First-principles data

r2SCAN+D3(BJ) predicts that a 2D form of gamma-gallium selenide [R3m] (thickness 1 layer) has an ionization potential (IP) of 6.15 eV. Experimentally, GaSe (P-6m2) has an ionisation energy of 5.4 eV (ultraviolet photoemission in ultrahigh vacuum). HSE06 hybrid DFT gives Bi substituting for Se in wurtzite ZnSe [P63mc] (under +0.75% of biaxial strain in the (0001) plane, 1 in 18) a calculated HOMO-LUMO energy gap ΔEHL of 0.289 eV. DFT (PBE) predicts that neutral antisite titanium on the phosphorus sublattice (site 1 of 2) in Ti2P [P-62m] (27-atom cell, P-rich growth conditions) has a formation enthalpy of 6.04 eV. PET-MAD-S 1.6 (machine-learned potential) gives Na4Ag4SeSTe2 [I4mm] an isotropic aggregate VS of 1.699 km s⁻¹ and a θD from elastic constants of 198.3 K. vdW-DF-C09 gives NaLuO2 [I41/amd] a calculated band gap Eg of 3.87 eV. DFT (PBEsol) predicts that bismuth replacing selenium in a sheet of WSSe (14.3% Bi doping) has a net magnetic moment of the simulation cell (spin only) of 1 Bohr magnetons and a maximum local spin moment of 0.109 Bohr magnetons. rVV10 predicts that a film with its surfaces parallel to the (001) planes of palladium monogermanide (thickness ≈ 10 Å) has an average DOS within approximately ±0.2 eV of the Fermi level of 0.526 states/eV per atom. DFT (PBE) predicts that TlInP2(11-20) surface [R3m] (6.4 Å slab) has a surface energy σ of 0.52 J m-2. HSE06 hybrid DFT gives the (010) surface of Li2TaSbN4 [C2/m] (4.6 Å film) (remark: doubtful: the step to a band edge, which was taken from another method's bands, may not hold here) a calculated band gap Eg of 0.00 eV. DFT (PBEsol) predicts that hafnium silicon selenide(100) surface [P4/nmm] (7.1 Å slab) has an electron affinity (EA) of 4.75 eV. DFT (PBEsol) predicts that β-NaFeO2-type zinc germanium nitride(010) surface (16.2 Å slab) has an electron affinity (EA) of 4.54 eV. DFT (PBE) gives InW [Pm-3m] an average DOS within approximately ±0.4 eV of the Fermi level of 0.966 states/eV per atom and a mixing energy relative to W and In in the Im-3m structure of 971.2 meV/atom.